According to RPBE, an aluminum atom occupying a silicon lattice site (Al_Si) in MnP-type nickel monosilicide [Pnma] (1 in 16) (remark: doubtful: it includes the strain energy of another functional's geometry) has a substitutional energy of -0.20 eV.
According to PET-OMat-S+D3(BJ) (machine-learned potential), ordered In0.25Ga0.75Te0.375Se0.625 [P3m1] has a heat of formation of -0.43 eV per atom.
At the DFT-LDA level, a neutral missing arsenic atom (v_As) (site 2 of 3) in ordered AlP0.5As0.5 [P3m1] (48-atom cell) (remark: doubtful: the moment doesn't fit the electron count, so bands are partly filled on this k-mesh) shows a net μ_spin per cell of 0.556 μB and a maximum spin magnetic moment on a single atom of 0.034 μB.
According to GGA-PBE, a neutral missing palladium atom (v_Pd) in Pt3PdSi4 [Pm] (32-atom cell, from the pure elements) has a formation enthalpy of 1.63 eV.
According to GGA-PBEsol, ordered Ge0.5Si2.5N4 [Pm] has a calculated largest Eg near the Fermi energy of 3.999 eV and a calculated HOMO-LUMO gap of 3.999 eV.
According to DFT-LDA, a (110)-oriented ordered Sn0.5Ge0.5O2 surface [I41md] (6.9 Å film) has a calculated Eg (direct) of 1.797 eV.
According to r²SCAN, Cu3Au-type TiPt3 has an a-axis lattice constant of 3.921 Å, a crystallographic density Dx of 17.44 g cm⁻³, a mean distance to the closest neighbouring atom of 2.772 Å and a shortest interatomic distance of 2.772 Å. Measurements on TiPt3 (Pm-3m) find a = 3.898 Å (L1_2, 298 K).
According to PBE+D3, a two-dimensional crystal of Bi2OS2 [P4/nmm] (2 layers) has a cleaving energy of 0.68 J/m².
At the r2SCAN+D3(BJ) level, a (001)-oriented Li9Al4 surface [C2/m] (15.5 Å film) shows an E_vac − EF of 2.88 eV.
According to GGA-PBE, a (110)-oriented body-centered cubic vanadium surface (4.2 Å film) has a density of electronic states g(E) within roughly 0.2 eV on either side of the Fermi level of 1.747 states/eV per atom.
According to HSE, CsNiCl3 (cesium nickel chloride) [P63/mmc] has a calculated band gap of 4.12 eV. Experiment gives CsNiCl3 (P63/mmc) an optical gap of 3.51 eV (powder, diffuse reflectance).
At the GGA-PBE level, a (010)-oriented PdNiGe2 surface [P21/m] (3.6 Å film) shows a mean distance to the closest neighbouring atom of 2.379 Å, a slab thickness d between the centres of the outermost atoms of 2.972 Å and a shortest interatomic distance of 2.325 Å.
According to PBE+D3, InGaAl4P6 [C222] (remark: doubtful: it includes the strain energy of another functional's geometry) has an alloy formation enthalpy from the I-4m2 parent compounds GaAl2P3 and InAl2P3 of 1.056 meV/atom.
According to GGA-PBEsol, MoCoNiSi3 [R3m] has an a-axis lattice constant of 3.769 Å and a cell length c of 19.52 Å.
At the SevenNet-0 (machine-learned potential) level, ordered ScTa0.5Nb0.5O4 [P2] shows a heat of formation of -3.15 eV per atom.
At the PW91 level, a neutral Se vacancy in Cd2HgSeTe2 [P3m1] (24-atom cell, from the pure elements) (remark: doubtful: it includes the strain energy of another functional's geometry) shows a formation enthalpy of 2.52 eV.
According to GGA-PBE, ordered CaSe0.5Te0.5 [R-3m] has an a-axis lattice constant of 4.364 Å and a cell length c of 21.48 Å.
According to GGA-PBE, a (111)-oriented film of Pt (platinum) (about 12 Å thick, with Ni for the outermost Pt) has a density of electronic states g(E) within roughly 0.2 eV on either side of the Fermi level of 1.887 states/eV per atom, a near-EF spin polarization of -52.36 % and a maximum spin magnetic moment on a single atom of 0.872 μB.
At the r²SCAN level, the (100) surface of TiGeSi [Fdd2] (3.7 Å film) shows an E_vac − EF of 4.00 eV.
According to DFT-LDA, a neutral missing nitrogen atom (v_N) in ZrMoN2 [P3m1] (under -0.5% of biaxial strain in the (0001) plane (on the ordered crystal's own axes), 36-atom cell) has a density of electronic states g(E) within roughly 0.4 eV on either side of the Fermi level of 0.429 states/eV per atom.
At the revPBE+D3(BJ) level, neutral lithium at an interstitial site (Li_i) in ordered Ga1.5Al0.5O3 [Cm] (30-atom cell, from the pure elements) (remark: doubtful: it includes the strain energy of another functional's geometry) shows a formation enthalpy of 0.91 eV.
According to DFT-LDA, a neutral Pb interstitial in Na2MgPb [P63/mmc] (32-atom cell, from the pure elements) (remark: doubtful: it includes the strain energy of another functional's geometry) has a formation enthalpy of 0.39 eV.
At the EAM (force field) level, a (010)-oriented ordered TaW1.5Mo0.5 surface [Cmm2] (4.5 Å film) shows a specific surface energy of 2.28 J/m².
According to HSE06@PBE, a (010)-oriented GeSi5 surface [Imm2] (5.8 Å film, hydrogen-capped) has a calculated Eg (direct) of 2.127 eV.
At the GGA-PBE level, a neutral missing zinc atom (v_Zn) (site 1 of 4) in MgZn2O3 [Cm] (36-atom cell) shows a net μ_spin per cell of 2 μB and a maximum spin magnetic moment on a single atom of 0.335 μB.
According to r²SCAN, HfZrBr8 [P2] (remark: doubtful: it includes the strain energy of another functional's geometry) has a heat of formation of -1.76 eV per atom.
According to GFN1-xTB (tight binding), In3Ga2AlP6 [Pm] has a cell volume per atom of 23.9 Å³ per atom.
According to GGA-PBEsol, Li4BaN2 [I41/amd] has a harmonic mean of the directional hole effective masses of 1.986 m_0, a Voigt–Reuss–Hill shear modulus of 21.35 GPa, a Young's modulus (Voigt–Reuss–Hill average) of 56.39 GPa, a second-order elastic constant C11 of 117.6 GPa and a second-order elastic constant C12 of 9.70 GPa.
At the PBE+D3(BJ) level, a neutral missing selenium atom (v_Se) (site 4 of 7) in ordered GaSe0.875S0.125 [P3m1] (48-atom cell) shows an average outward relaxation of the first-neighbor shell around the defect of -0.379 Å and a max. displacement of host atoms of 0.382 Å.
According to GGA-PBE, a (010)-oriented monoclinic zirconia surface [P21/c] (7.9 Å film) has an electron affinity of 1.67 eV. In the lab, ZrO2 (phase not stated) shows an electron affinity of 2.07 eV.
According to GGA-PBE, ordered Mg0.125Cd0.375Zn0.5O [P3m1] has an a-axis lattice constant of 3.397 Å and a cell length c of 22.43 Å.
At the HSEsol level, a (11-20)-oriented ordered Mg0.75Zn0.25O surface [R-3m] (7.5 Å film) shows an electron affinity of 2.68 eV.